Task: estimate the HSE06@PBE result for K1 La1 O6 Zr2 in Amm2.
Answer: calculated band gap 5.25 eV

Task: estimate the PBEsol result for Ni2AsSb in Cm.
Answer: energy of formation -0.30 eV per atom

Experimentally, unstrained GeO2 (P42/mnm) has a volume of 9.23 Å³/atom (diffraction).
Q: What does PBEsol give for rutile germanium oxide in P4₂/mnm (-1.5% uniaxial strain along [001])?
A: The volume is 9.4 Å³ per atom.

Q: What does PBE give for AgCu2Al in Cmmm?
A: The lowest optical phonon at the zone centre (negative if imaginary) is -34.48 cm⁻¹.

Q: What does PBE0@PBE give for Si11 Sn1 in Cm (-2.25% uniaxial strain along [001], other dimensions held)?
A: The calculated band gap is 1.52 eV.

Task: estimate the PBE result for Ti3Sn3N8 in P-6 (remark: without LO-TO splitting).
Answer: top optical phonon 793 cm⁻¹

Q: What does WC give for GeTi3O8 in Immm?
A: The mean electron mass is 0.76 electron masses.

Q: What does PET-MAD-S 1.6 (machine-learned potential) give for Al2 In1 N4 Sc1 in P2/m?
A: The volume is 10.0 Å³ per atom.

Task: estimate the PBEsol result for B2 HfRu.
Answer: elastic constant C44 85.54 GPa, Poisson's ratio (Hill average) 0.291, longitudinal speed of sound in a polycrystal 5.024 km/s, transverse speed of sound in a polycrystal 2.727 km/s and elastic Debye temperature 356.3 K

Task: estimate the r2SCAN result for Au1 In4 in Ccce.
Answer: volume 24.9 Å³ per atom

Experiment gives unstrained W (Im-3m) a volume of 15.85 Å³/atom (298 K, diffraction).
Q: What does PW91 give for wolfram in Im-3m (+1.5% biaxial strain in the (110) plane)?
A: The volume is 16.5 Å³ per atom.

Task: estimate the SevenNet-0 (machine-learned potential) result for C2 Er1 Nb1 in R-3m.
Answer: energy of formation -0.56 eV per atom

Task: estimate the SevenNet-0 (machine-learned potential) result for C1 N2 Nb2 V1 in P-3m1.
Answer: lowest optical phonon at the zone centre (negative if imaginary) 84.49 cm⁻¹

Task: estimate the r2SCAN result for WO3 in P4/nmm.
Answer: shear modulus (Hill average) 97.57 GPa, Young's modulus (Hill average) 244.5 GPa, energy relative to the P4/ncc structure 4.57 meV/atom, Poisson's ratio (Hill average) 0.253 and longitudinal speed of sound in a polycrystal 6.537 km/s

Task: estimate the PBEsol result for Al2 In1 in P-3m1.
Answer: energy of formation 0.14 eV per atom

Q: What does PET-OMat-S (machine-learned potential) give for As1 Ce2 Ga1 Sb4 in Cmmm?
A: The shear modulus (Hill average) is 17.95 GPa, the Young's modulus (Hill average) is 48.84 GPa, the highest zone-centre vibration of the computed cell is 151.9 cm⁻¹, the energy relative to the I4mm order is 9.147 meV/atom, the Poisson's ratio (Hill average) is 0.361 and the longitudinal speed of sound in a polycrystal is 3.301 km/s.

Measurements on HfB2 (P6/mmm) find a Poisson's ratio of 0.12 (polycrystal) and a Debye temperature of 499 K (calorimetric, low-temperature heat capacity).
Q: What does PBEsol give for AlB2-type hafnium diboride?
A: The elastic constant C33 is 478.1 GPa, the elastic constant C44 is 280.0 GPa, the Poisson's ratio (Hill average) is 0.134, the longitudinal speed of sound in a polycrystal is 7.316 km/s, the transverse speed of sound in a polycrystal is 4.756 km/s and the elastic Debye temperature is 727.3 K.

Task: estimate the HSE06 result for Gd1 La1 O2 Te1 in P3m1.
Answer: calculated band gap 1.76 eV

Q: What does PBEsol give for a two-dimensional structure of Mo1 Re1 S4 (+3% biaxial strain in its plane)?
A: The mean distance to the nearest neighbour is 2.379 Å, the height between the outermost atoms is 3.150 Å, the shortest distance from S to its first shell of neighbours is 2.364 Å and the longest distance from S to its first shell of neighbours is 2.455 Å.

Experimentally, unstrained MnFe2Si (L21, Fm-3m) has a = 5.663 Å (298 K).
Task: estimate the PBEsol result for Heusler MnFe₂Si (-1.2% uniaxial strain along [111]).
Answer: lattice constant a 5.508 Å, density 7.741 g/cm³, mean distance to the nearest neighbour 2.360 Å, shortest distance from Mn to its first shell of neighbours 2.365 Å, longest distance from Mn to its first shell of neighbours 2.392 Å and mean transverse strain 0.261 %

Q: What does r2SCAN give for Ba3 N2 O12 Si6 in P-3 (-1% uniaxial strain along [1-100]) (remark: doubtful)?
A: The hole mass (harmonic mean over directions) is 1.925 m_e.

Q: What does r2SCAN give for O9 Pb3 Sn2 Zr1 in Pmm2 (+1% biaxial strain in the (001) plane)?
A: The energy relative to the unstrained cell is 2.287 meV/atom and the mean in-plane stress, positive in tension is 2.592 GPa.

Q: What does PBE give for Zr2Cd in I4/mmm (remark: without LO-TO splitting)?
A: The top optical phonon is 178 cm⁻¹.

Task: estimate the PBE+D3(BJ) result for NbMo3S8 in Imm2 (+1% biaxial strain in the (001) plane).
Answer: volume 17.8 Å³ per atom